DFT results

* BaNiF4 (barium nickel fluoride) (Cmc21), uniaxial strain ∥ [100]: +0.75%: vdW-DF maximum local spin moment 1.706 Bohr magnetons [experiment: BaNiF4 (Cmc21): ordered moment 2 μB (for Ni, roughly, at 4.2 K, by neutron diffraction, on a powder)]
* HgZnTe2 (P3m1): PBE V/N 33 Å3/atom
* La5Pb3 (P63/mcm), biaxial ε∥ = -1.2%, (0001) plane: r²SCAN lattice strain Δd/d0 of the (0001) planes 1.082 %
* YRu3Si2 (P6/mmm), biaxial ε∥ = -1%, (11-20) plane: MACE-MPA-0 (machine-learned potential) V/N 16 Å3/atom
* Sc3CoBC3 (Cm), uniaxial strain ∥ [100]: +1.5%: PBE length of lattice vector a 13.19 angstrom, b-axis lattice constant 3.388 angstrom, c-axis length 4.433 angstrom, density 4.285 g cm⁻³, average nearest-neighbor distance ⟨dNN⟩ 1.881 angstrom, shortest center-to-vertex distance in the Co coordination polyhedron 2.089 angstrom
* RuNi3Ge4 (Pm): PBEsol DOS within ~0.2 eV of EF 0.289 states/eV per atom
* Ga2Al2GeO8 (C2/m): r²SCAN electron band mass 0.34 m₀
* IrNiGeSi (P21/m): PET-OMat-S (machine-learned potential) lowest optical phonon frequency at Γ (imaginary shown as negative) 89.77 cm⁻¹
* RuB2 (Pmmn): AM05 V/N 9 Å3/atom [experiment: volume 8.97 Å³/atom (diffraction)]
* Cd2SeTe (P3m1), biaxial ε∥ = -0.5%, (11-20) plane: Stillinger-Weber (force field) V/N 31 Å3/atom
* Li2SbNbO6 (P4/mmm): PBE (remark: doubtful) direction-averaged hole mass mh (harmonic mean) 1.701 m₀
* Ga2TeSe (P3m1): PBE+D3(BJ) V/N 27 Å3/atom
* Nb8CN7 (C2/m), uniaxial strain ∥ [100]: -0.5%: r²SCAN longest Nb–neighbour distance in the first coordination sphere 2.225 angstrom, average strain perpendicular to the loading direction 0.128 %
* NiSb3 (Im-3): r²SCAN DOS within ~0.4 eV of EF 0.504 states/eV per atom
* tetragonal BiOCl (P4/nmm): PBEsol direction-averaged hole mass mh (harmonic mean) 1.034 m₀
* CdHgSe2 (R3m): r2SCAN+rVV10 total energy with respect to the P3m1 structure -2.70 meV/atom
* Fe2Co3Ni3 (P-4m2): revPBE magnetic moment per atom 1.5 μ_B/atom
* Pb5S4Se (I4/mmm): PBE V/N 28 Å3/atom
* ZrTi3Si4 (P21/m): PBE (remark: doubtful: it includes the strain energy of another functional's geometry) formation energy -0.8 eV per atom
* SnPbSi2O8 (Pm): MACE-MPA-0 (machine-learned potential) lowest optical phonon frequency at Γ (imaginary shown as negative) 98.39 cm⁻¹
* A15 V3Ge (Pm-3n), +3% axial strain along [111] at fixed cross-section: AM05 DOS within ~0.2 eV of EF 1.513 states/eV per atom
* Ag2VGeO5 (P4/nmm): PBE+U magnetic moment per atom 0.1 μ_B/atom
* BaFe2PSb (I4mm): MS2 (remark: doubtful: it includes the strain energy of another functional's geometry) formation energy -0.4 eV per atom
* LiBiZrTiO6 (Cm): WC direction-averaged hole mass mh (harmonic mean) 1.785 m₀
* W2Mo2S3Se5 (P3m1): r²SCAN calculated direct band gap 1.315 eV
* CuZn2I6, two-dimensional structure: PBE average nearest-neighbor distance ⟨dNN⟩ 2.665 angstrom, thickness between the outermost atoms 3.968 angstrom, length of lattice vector a 3.919 angstrom, b-axis lattice constant 24.73 angstrom, Zn-site bond length averaged over the 6 nearest neighbours 2.973 angstrom
* Zr2Mo2C3Si (P63mc): r²SCAN length of lattice vector a 3.206 angstrom, c-axis length 23.15 angstrom, density 7.068 g cm⁻³, average nearest-neighbor distance ⟨dNN⟩ 2.262 angstrom, shortest center-to-vertex distance in the Si coordination polyhedron 2.586 angstrom, longest Si–neighbour distance in the first coordination sphere 2.832 angstrom
* HfWO5 (I4mm): PBE formation energy -2.6 eV per atom
* alpha-BiB3O6 (C2), +2.25% biaxial strain in the (100) plane, other dimensions held: PBEsol electron band mass 0.97 m₀
* La2Cu2In (P4/mbm): r²SCAN DOS within ~0.2 eV of EF 0.646 states/eV per atom
* GeBrI, two-dimensional structure: MACE-MPA-0 (machine-learned potential) (remark: without LO-TO splitting) highest-frequency Γ mode without LO–TO splitting 184 cm⁻¹
* ZrMoN2 (P-6m2): PBEsol formation energy -1.1 eV per atom